Calculated properties

When unstrained InN (P63mc) is measured, the volume is 15.39 Å³/atom (diffraction). With GFN1-xTB (tight binding), we obtain for wurtzite InN [P63mc] (+1% biaxial strain in the (0001) plane) a cell volume per atom of 17.6 Å^3/atom.

Calculations on ordered AlTe0.25Se0.5S0.25 [P3m1] (-1.5% biaxial strain in the (0001) plane) with PBE+D2 yield a cell volume per atom of 24.6 Å^3/atom.

With DFT-PBE, we obtain for AlBaHSi [P3m1] (+3% biaxial strain in the (10-10) plane) a cell volume per atom of 22.1 Å^3/atom.

Calculations on HfPtSe4 [C2/m] (+2% biaxial strain in the (100) plane) with vdW-DF-C09 yield a cell volume per atom of 23.0 Å^3/atom.